crystal, space group, case, theory, volume [Å³ per atom], measured
Ge3Si, R-3m, -, GFN1-xTB (tight binding), 23.7, -
Ta2W2Mo3, C2/m, -, PBEsol, 16.0, -
PbCdSe2, P-6m2, -, rev-vdW-DF2, 34.9, -
GaSe, P-6m2, -, r²SCAN+rVV10, 24.5, volume 24.14 Å³/atom (diffraction)
CaBi2SnO6, R-3, -, PBE+D3(BJ), 15.3, -
ErNiSb, F-43m, -, PBE, 21.5, volume 20.55 Å³/atom (diffraction)
LaAgOTe, P3m1, -, PBEsol, 25.1, -
ScTaO4, P-4m2, at 4 GPa, PET-OMAD-S (machine-learned potential), 10.2, -
BiSbTe3, C2, -, LDA, 31.4, -
Ti7NbN8, C2/m, +2% uniaxial strain along [100], GFN1-xTB (tight binding), 8.7, -
Hf2Mo2CN3, P-6m2, -, PET-MAD-S 1.6 (machine-learned potential), 11.1, -
Ti3V2N5, R-3m, +2% uniaxial strain along [0001], GFN1-xTB (tight binding), 8.5, -
HfP2S6, Fdd2, -, PBEsol, 27.1, -
GeSi2O6, C222, -, MACE-MPA-0+D3(BJ) (machine-learned potential), 14.6, -
HfMoP2, Imm2, -1.6% uniaxial strain along [001], PBE, 16.0, -
HfSiS, P4/nmm, -, r²SCAN+rVV10, 16.4, volume 16.52 Å³/atom (diffraction)